Computed values

With HSE06, we obtain for TiBa7N6 (Pbcn, orthorhombic) a theoretical smallest valence-to-conduction band separation at the same k-point of 2.07 eV.

With G0W0 from r2SCAN, with spin-orbit coupling where it matters, averaged at 300 K, over all directions, we obtain for cubic antiperovskite BiCa3N an average hole effective mass (G0W0) of 0.19 mₑ.

Calculations on Fe2Ca11N10 (Cm, monoclinic) with r²SCAN yield a frequency of the lowest-lying optic mode at the zone centre of 49 1/cm.

Calculations on hetaerolite (Mn2ZnO4) (start: r²SCAN) with DFT (r2SCAN) yield a band gap of the r2SCAN starting point for G0W0 of 1.31 eV.

With PBEsol, we obtain for B35 SnCo a total magnetic moment per atom of 0.00 μB/atom.

Calculations on FeCa2O3Cl (P4/nmm, tetragonal) with HSE06, on the structure from r2SCAN, of the electrons alone, at long wavelengths yield a Δn of 0.089 and a n of 1.978.

With r²SCAN, we obtain for the SmBa2SbO6(311) surface (Fm-3m, cubic) (remark: may be polar) a surface energy γ of 1.46 J/m^2.

With r²SCAN, we obtain for Al2Cu4Ti3 (I4/mmm, tetragonal) a volume of 14.0 A^3/atom.

With G0W0 from r2SCAN (with r2SCAN's spin-orbit coupling added), we obtain for Nb2Sr4O9 (P-3c1, trigonal) a theoretical lowest direct energy gap at the G0W0 level including spin–orbit interaction of 6.08 eV and a theoretical energy difference between the lowest direct and fundamental quasiparticle gaps (G₀W₀ including spin–orbit coupling) of 0.00 eV.

With r2SCAN+U, at 300 K with vibrations, we obtain for Ta2Ni2Mg2O9 (P-3c1, trigonal) a r2SCAN+U volume at 300 K including vibrational effects of 10.79 A^3/atom.

In the lab, NiYO3 (monoclinic distorted perovskite, insulating state, P21/c) shows an ordered moment of 1.4 μB (powder, for Ni). With r²SCAN, we obtain for orthorhombic NiYO3 a maximum magnetic moment on an individual atom of 1.32 Bohr magnetons and an energy advantage of parallel spin alignment over the best alternative arrangement of 11 meV per magnetic atom.

Calculations on CdAg2GeS4 (Pna2_1, orthorhombic) (temperature: 300) with Boltzmann equation in PBEsol yield a directionally averaged lattice thermal conductivity κ_l at 300 K from the phonon BTE with PBEsol force constants of 0.69 W/(m·K), a smallest eigenvalue of κ_lat (PBEsol, phonon BTE, T = 300 K) of 0.60 W/(m·K), a max/min anisotropy ratio of κ_lat at 300 K from Boltzmann transport calculations using the PBEsol functional of 1.29, an average phonon linewidth-to-frequency ratio at 300 K from the Boltzmann transport equation with PBEsol of 4.04 % and a κ_C/(κ_P + κ_C) at T = 300 K (PBEsol phonon BTE) of 21.09 %.

With Meep, on r2SCAN with the gap of HSE06, we obtain for defect chalcopyrite Ga2ZnSe4 a wire-grid extinction ratio (ER) at λ = 365 nm of 5.9 dB and a WGP transmittance at 365 nm of 87 %.

With AMSET in r2SCAN with spin-orbit coupling, we obtain for NaNdO2 (I41/amd) (temperature: 300, carriers: electrons, doping: 19) an AMSET electron drift mobility at T = 300 K of 59 cm²/(V s), an AMSET-predicted Seebeck coefficient α at 300 K for 10¹⁹ cm⁻³ electron doping of -147 uV/K and a peak n-type thermoelectric power factor S²σ at 300 K from AMSET of 3.1 μW/(cm K²).

Calculations on IrMnO4 (I4_1md, tetragonal) (temperature: 300, mass of: Ir, mass: 55.0) with Boltzmann equation in the hybrid HSE06, with Ir's mass set to 55 (remark: without scattering by spins) yield an average lattice thermal conductivity at 300 K from the Boltzmann transport equation (HSE06, mass of one element changed) of 60.48 W/(m·K), a largest eigenvalue of the κ_l tensor at 300 K (Peierls–Boltzmann equation, HSE06, mass of one species rescaled) of 77.67 W/(m·K), a smallest eigenvalue of κ_lat (HSE06, phonon BTE, T = 300 K, one element's mass altered) of 51.88 W/(m·K), a lattice thermal conductivity anisotropy ratio κ_max/κ_min at 300 K (BTE, HSE06, one element's mass changed) of 1.50, an isotopically pure κ_lat at 300 K (orientational average, phonon BTE, HSE06, mass substitution on one element) of 60.63 W/(m·K) and a κ_L along a at 300 K (HSE06 BTE, one element's mass changed) of 51.88 W/(m·K).

Calculations on Sn2Pd2NbSc (R3m, rhombohedral) with derived from AMSET without the carriers' screening of phonons (r2SCAN's bands fitted to HSE06's, with spin-orbit coupling), and from the phonons' Boltzmann equation (r2SCAN) yield a peak p-type ZT at 600 K with the lattice thermal conductivity scaled from 300 K of 0.396.